Simulation summary

[DFT-HSE06] YHf2N3 (P-3m1), under uniaxial strain of -1% in the [0001] direction (remark: without LO-TO splitting): top optical phonon = 537 cm⁻¹
[PET-MAD-S 1.6 (machine-learned potential)] 15R-ZnS (R3m): mean lattice thermal conductivity at 300 K = 33.71 W/(m K), lattice thermal conductivity across the c axis at 300 K = 35.35 W/(m K), mean lattice thermal conductivity at 300 K with a single isotope of each element = 37.48 W/(m K) [lab value: ZnS (phase not stated): thermal conductivity = 27 W/(m K) (polycrystal, CVD, multispectral grade); ZnS (wurtzite, P63mc): thermal conductivity = 27 W/(m K) (in the basal plane)]
[SevenNet-l3i5 (machine-learned potential)] ordered MnGe0.5Si0.5As2 (I-4) (remark: not the ground state): bulk modulus = 66 GPa
[PET-MAD-S 1.6 (machine-learned potential)] TiNbZn2 (P4/mmm), under uniaxial strain of -1% in the [100] direction: lowest optical phonon at the zone centre (negative if imaginary) = 162.1 cm⁻¹
[DFT-PBEsol] ordered Nb3Te0.5Se0.5 (Pm-3): bulk modulus = 182 GPa
[HISS] KAlSiO4 (I-4), +2.4% (110) biaxial strain: calculated band gap = 7.16 eV
[DFT-r2SCAN] Cs2Na2Mg4SbAs3 (I4mm), -2.4% biaxial strain in the (001) plane: lowest optical phonon at the zone centre (negative if imaginary) = 52.47 cm⁻¹, mean electronic relative permittivity = 6.243, long-wavelength refractive index (mean over directions) = 2.499
[vdW-DF2] Heusler YAu2In (Fm-3m) (remark: doubtful): mean Fermi velocity = 7.578 10⁵ m/s
[BEEF-vdW] Mo2Ni (I4/mcm): density of states within about 0.2 eV of the Fermi level = 1.105 states/eV per atom, shear modulus (Hill average) = 88.98 GPa, Young's modulus (Hill average) = 237.1 GPa, elastic constant C11 = 345.3 GPa, elastic constant C12 = 206.8 GPa, elastic constant C13 = 165.5 GPa
[B3LYP+SOC] Ag4TiTe2S2 (C2): highest zone-centre vibration of the computed cell = 369.4 cm⁻¹, energy of mixing from Ag4TiTe4 and Ag4TiS4 in the I-42m structure = 3.092 meV/atom
[DFT-PBEsol] ZnCN2 (R-3m), -0.8% biaxial strain in the (11-20) plane: lattice constant c = 13.88 Å, density = 4.209 g/cm³, mean distance to the nearest neighbour = 1.458 Å, shortest distance from C to its first shell of neighbours = 1.232 Å, longest distance from C to its first shell of neighbours = 1.232 Å, strain normal to the (11-20) plane = 0.835 %
[SevenNet-l3i5 (machine-learned potential)] ordered Ba0.5Sr0.5WO4 (I-4): volume = 16.5 Å³ per atom
[DFT-r2SCAN] ZrNi2Zn3 (P6/mmm): volume = 14.0 Å³ per atom
[DFT-PBEsol] θ-Al2Cu: density of states within about 0.4 eV of the Fermi level = 0.343 states/eV per atom, Drude plasma energy (mean over directions) = 8.751 eV, Drude plasma energy (in the basal plane) = 8.584 eV, Drude plasma energy (along c) = 9.077 eV, resistivity times mean free path, ρλ (mean over directions) = 7.526 10⁻¹⁶ Ω m², resistivity times mean free path, ρλ (in the basal plane) = 7.999 10⁻¹⁶ Ω m²
[DFT-PBEsol] IrCu (I41/amd): volume = 12.8 Å³ per atom
[DFT (LDA)] TiSn3C4 (P3m1) (remark: doubtful): mean electron mass = 0.68 electron masses
[SevenNet-l3i5 (machine-learned potential)] quaternary Heusler VFeCoSi, using the VFeCoGa cell parameters: lowest optical phonon at the zone centre (negative if imaginary) = 135.6 cm⁻¹
[DFT-r2SCAN] Ruddlesden–Popper Sr4Ti3O10, -1% (001) biaxial strain: strain normal to the (001) plane = 0.672 %
[DFT-r2SCAN] Al6WO12 (R-3), pressure: 2 GPa: volume = 9.0 Å³ per atom
[MACE-MPA-0 (machine-learned potential)] ZnPbF6 (R-3): lowest optical phonon at the zone centre (negative if imaginary) = 103.3 cm⁻¹
[DFT-r2SCAN] Mo2WRuCN (C2): volume = 12.0 Å³ per atom
[DFT-r2SCAN] Cs2LiInCl6 (P-3m1): calculated smallest direct gap = 4.235 eV
[DFT-PBEsol] YGaAl2N4 (P-42m): lowest optical phonon at the zone centre (negative if imaginary) = 169.4 cm⁻¹, mean electronic relative permittivity = 6.041, mean lattice thermal conductivity at 300 K = 35.60 W/(m K), lattice thermal conductivity across the c axis at 300 K = 37.93 W/(m K), lattice thermal conductivity along the c axis at 300 K = 30.96 W/(m K), mean lattice thermal conductivity at 300 K with a single isotope of each element = 35.97 W/(m K)
[DFT-PBEsol] CsAg2TlCl4 (P2/m): mean electron mass = 0.51 electron masses
[PET-MAD-S 1.6 (machine-learned potential)] In3Al2P4Sb (R3m) (remark: without LO-TO splitting): top optical phonon = 421 cm⁻¹
[DFT-r2SCAN] Y2C electride (R-3m): density of states within about 0.2 eV of the Fermi level = 0.775 states/eV per atom, mean Fermi velocity = 2.354 10⁵ m/s
[DFT-PBEsol] LaOH (F-43m): volume = 14.8 Å³ per atom
[DFT-HSE06] BaAg2TiF8 (P2/m): calculated band gap = 3.73 eV
[DFT-r2SCAN] ordered Ba0.5Sr0.5Cd2InGa (Amm2) (remark: without LO-TO splitting): top optical phonon = 185 cm⁻¹
[DFT-PBEsol] InGa4Al2P7 (R3m): elastic constant C13 = 42.16 GPa, elastic constant C33 = 166.0 GPa, elastic constant C44 = 40.82 GPa, Poisson's ratio (Hill average) = 0.261, Vickers hardness (empirical estimate) = 7.040 GPa, longitudinal speed of sound in a polycrystal = 6.188 km/s
[rVV10] LaBrI2 (Cmcm): energy of formation = -2.07 eV per atom
[DFT-r2SCAN] α-Ti (P63/mmc), under uniaxial strain of +2% in the [0001] direction: density of states within about 0.2 eV of the Fermi level = 0.953 states/eV per atom, mean Fermi velocity = 3.009 10⁵ m/s, Drude plasma energy (mean over directions) = 3.773 eV, Drude plasma energy (in the basal plane) = 3.660 eV, Drude plasma energy (along c) = 3.990 eV, resistivity times mean free path, ρλ (mean over directions) = 12.46 10⁻¹⁶ Ω m² [lab value: unstrained Ti (P63/mmc): plasma energy = 2.52 eV (Drude fit by eye to infrared optical constants)]